{"compound": "Ag6AsPO8", "space_group": "R3, no. 146", "system": "(10-10) in-plane biaxial strain of -4.5%", "method": "PBEsol", "atomic volume [Å^3/atom]": 13.4}
{"compound": "Cs2CuIrBr6", "space_group": "Fm-3m", "method": "MACE-MPA-0 (machine-learned potential)", "lowest zone-center optical phonon frequency (negative if imaginary) [cm⁻¹]": -33.82}
{"compound": "BaYCo4P4", "space_group": "P4/mmm, no. 123", "system": "at 3 GPa", "method": "PBEsol", "C33 [GPa]": 177.4, "C44 [GPa]": 89.09, "Poisson's ratio (Hill)": 0.252, "longitudinal acoustic velocity (polycrystalline average) [km/s]": 6.100, "transverse acoustic velocity v_T in polycrystalline form [km/s]": 3.514, "Θ_D (elastic) [K]": 473.5}
{"compound": "Sr4CuO5", "space_group": "I4/m, no. 87", "method": "PBEsol", "net spin moment [μB/atom]": 0.10}
{"compound": "ditungsten boride", "space_group": "I4/mcm, no. 140", "method": "HSE06", "atomic volume [Å^3/atom]": 12.2, "experiment": "volume 12.26 Å³/atom (diffraction)"}
{"compound": "GdO2", "space_group": "Fm-3m", "method": "PBEsol+SOC", "net spin moment [μB/atom]": 1.99}
{"compound": "C5H7N11O6", "space_group": "P-1, no. 2", "system": "at 2 GPa", "method": "TM", "remark": "doubtful", "conduction-band effective mass [mₑ]": 5.28}
{"compound": "NbZr2SiC4", "space_group": "P3m1, no. 156", "method": "MACE-MPA-0 (machine-learned potential)", "C44 [GPa]": 26.14, "Poisson's ratio (Hill)": 0.399, "longitudinal acoustic velocity (polycrystalline average) [km/s]": 6.275, "transverse acoustic velocity v_T in polycrystalline form [km/s]": 2.578, "Θ_D (elastic) [K]": 355.8}
{"compound": "ordered Ta0.5Nb0.5MnCr", "space_group": "Imm2, no. 44", "method": "PBEsol", "enthalpy of formation [eV atom⁻¹]": -0.15}
{"compound": "Zr3NiO", "space_group": "Cmcm, no. 63", "system": "(010) in-plane biaxial strain of +0.75%", "method": "r²SCAN", "strain-induced change in total energy [meV/atom]": 1.654, "mean biaxial stress (tension positive) [GPa]": 2.183}
{"compound": "AgCu5", "space_group": "P-62m", "method": "PET-MAD-S 1.6 (machine-learned potential)", "enthalpy of formation [eV atom⁻¹]": 0.08}
{"compound": "α-krypton difluoride", "system": "at 1 GPa", "method": "HSE06+D3", "conduction-band effective mass [mₑ]": 1.05}
{"compound": "LuB2C2", "space_group": "P4/mbm, no. 127", "method": "optB88-vdW", "DOS near E_F (about ±0.2 eV) [states/eV per atom]": 0.164}
{"compound": "ordered Zn0.75Hg0.25S0.75Te0.125Se0.125", "space_group": "Imm2, no. 44", "system": "(001) in-plane biaxial strain of -0.8%", "method": "r²SCAN", "reciprocal of the direction-averaged inverse hole effective mass [mₑ]": 0.293, "strain-induced change in total energy [meV/atom]": 0.712, "mean biaxial stress (tension positive) [GPa]": -0.588}
{"compound": "ordered In0.75Al0.25P0.5Sb0.5", "space_group": "P-4m2, no. 115", "method": "evGW0@r2SCAN", "theoretical lowest direct bandgap [eV]": 0.862}
{"compound": "Cs3SO4H", "space_group": "P-43m, no. 215", "system": "uniaxially strained by +2% along [111], zero transverse strain", "method": "r²SCAN", "conduction-band effective mass [mₑ]": 0.54}
{"compound": "MnGa2Al6", "space_group": "P-62c, no. 190", "method": "PET-OMat-S (machine-learned potential)", "remark": "doubtful: it relaxed to a cell whose proportions differ from the given one's by over 8%", "transverse acoustic velocity v_T in polycrystalline form [km/s]": 2.179, "Θ_D (elastic) [K]": 291.9}
{"compound": "ordered Sn0.5Si0.5P", "space_group": "I-42d, no. 122", "system": "constrained to the ZnSiP2 lattice", "method": "TASK", "DOS near E_F (about ±0.2 eV) [states/eV per atom]": 0.459}
{"compound": "Ta2Mn3Al", "space_group": "P4/mmm, no. 123", "system": "(110) in-plane biaxial strain of -3.6%", "method": "PBEsol", "(110) out-of-plane strain [%]": 2.919}
{"compound": "HfZr2Pt4Ge4", "space_group": "Immm, no. 71", "system": "constrained to the HfZr2Ni4Ge4 lattice", "method": "r²SCAN", "Θ_D (elastic) [K]": 376.9}
{"compound": "In3Ga2BP6", "space_group": "P3m1, no. 156", "method": "WC", "theoretical electronic band gap [eV]": 0.00}
{"compound": "ordered LiSrAs0.75P0.25", "space_group": "Pm, no. 6", "system": "at 1 GPa", "method": "mBJ", "conduction-band effective mass [mₑ]": 0.51}
{"compound": "GeZnO2", "space_group": "P4mm", "method": "rev-vdW-DF2", "theoretical electronic band gap [eV]": 0.00}
{"compound": "RbCrSe2O8", "space_group": "P-3", "system": "on the lattice of RbCrS2O8", "method": "r²SCAN", "theoretical electronic band gap [eV]": 2.93}